Calculated properties

[PBEsol] Ta-Nb-W-Ru compound Ta2NbWRu2 (space group Cmmm, #65): atomic volume = 16 Å^3/atom
[r²SCAN] cadmium zinc telluride CdZn2Te3 (space group Cmc2_1, #36): atomic volume = 31 Å^3/atom
[PET-OMAD-S (machine-learned potential)] Ta2WN3 (space group R32): atomic volume = 10 Å^3/atom
[LDA] titanium indium nitride Ti2InN (space group C2/m, #12): atomic volume = 14 Å^3/atom
[PET-OMAD-S (machine-learned potential)] sodium yttrium ruthenium hydride NaYRuH6 (space group F-43m, #216): atomic volume = 9 Å^3/atom
[r²SCAN] rock salt BrK (space group Fm-3m, #225): atomic volume = 36 Å^3/atom; vs expt.: volume = 35.94 Å³/atom (diffraction)
[HSE06] LaNiIn3 (space group I-4m2): atomic volume = 24 Å^3/atom
[AM05] Au-Ag-Zn compound Au2AgZn (space group P4/mmm, #123): atomic volume = 16 Å^3/atom
[r²SCAN] rock-salt CaTe (space group Fm-3m), +4.5% biaxial strain in the (110) plane: atomic volume = 35 Å^3/atom; vs expt.: unstrained CaTe (Fm-3m): volume = 31.93 Å³/atom (diffraction)
[HSEsol] ordered In0.8Ga0.2As0.8Sb0.2 (space group R3m, #160): atomic volume = 28 Å^3/atom
[r²SCAN] Si6CSn2Ge3 (space group C2): atomic volume = 21 Å^3/atom
[BEEF-vdW] yttrium indium bismuth carbide Y6InBiC2 (space group Fm-3m, #225): atomic volume = 24 Å^3/atom
[HSE06] scandium copper silver selenide Sc2CuAgSe4 (space group Cm, #8): atomic volume = 23 Å^3/atom
[vdW-DF-C09] Ti-W compound Ti3W (space group Immm, #71): atomic volume = 16 Å^3/atom
[PBEsol] Al2Ga2N3Sb (space group Amm2, #38): atomic volume = 15 Å^3/atom
[PET-MAD-S 1.6 (machine-learned potential)] ordered Sn0.25Ge0.75 (space group Cmcm, #63): atomic volume = 26 Å^3/atom
[r²SCAN] CFe2Si2Y2 (space group C2/m, #12), at a pressure of 3 GPa: atomic volume = 15 Å^3/atom
[PET-MAD-S 1.6+D3(BJ) (machine-learned potential)] ordered Mg0.2Cd0.8S0.4Se0.6 (space group R3m, #160), -4.5% strain applied along the [0001] axis: atomic volume = 26 Å^3/atom
[GFN1-xTB (tight binding)] ordered Ti1.5Hf0.5CN (space group Cmmm, #65): atomic volume = 10 Å^3/atom
[PBEsol] Al2AsIn2N3 (space group Pmm2, #25): atomic volume = 15 Å^3/atom
[r²SCAN] barium vanadium oxide Ba2V3O9 (space group P2_1, #4): atomic volume = 15 Å^3/atom; vs expt.: volume = 14.70 Å³/atom (diffraction)
[MACE-MPA-0 (machine-learned potential)] Ba-Cu-Sn compound BaCuSn3 (space group I4mm, #107): atomic volume = 28 Å^3/atom
[r2SCAN0] ordered Ga0.5Al0.5N (space group P4/mmm, #123), at a pressure of 12 GPa: atomic volume = 8 Å^3/atom
[r²SCAN] yttrium scandium aluminum nitride YScAl2N4 (space group C2/m, #12), +4.5% biaxial strain parallel to (001): atomic volume = 11 Å^3/atom
[PBEsol] Cu-In compound Cu2In (space group C2/c, #15): atomic volume = 15 Å^3/atom
[BEEF-vdW] SC16 AsGa, +3% strain applied along the [001] axis: atomic volume = 23 Å^3/atom; vs expt.: unstrained AsGa (F-43m): volume = 22.59 Å³/atom (diffraction)
[r2SCAN+rVV10] Ti-Ir compound Ti4Ir (space group I4/m, #87): atomic volume = 16 Å^3/atom
[PET-MAD-S 1.6 (machine-learned potential)] rubidium lanthanum bismuth telluride Rb2LaBiTe4 (space group P2/m, #10): atomic volume = 40 Å^3/atom
[HSE06] cadmium hafnium nitride CdHfN2 (space group R-3m, #166): atomic volume = 13 Å^3/atom
[r²SCAN] Ni-Cu-In compound Ni2CuIn (space group I4/mmm, #139): atomic volume = 13 Å^3/atom
[HSEsol] cubic GaN, at a pressure of 4 GPa: atomic volume = 11 Å^3/atom; vs expt.: GaN (P63mc) at ambient pressure: volume = 11.52 Å³/atom (diffraction)
[r²SCAN] Sr-Ag-Ga compound SrAg3Ga (space group I4mm, #107): atomic volume = 23 Å^3/atom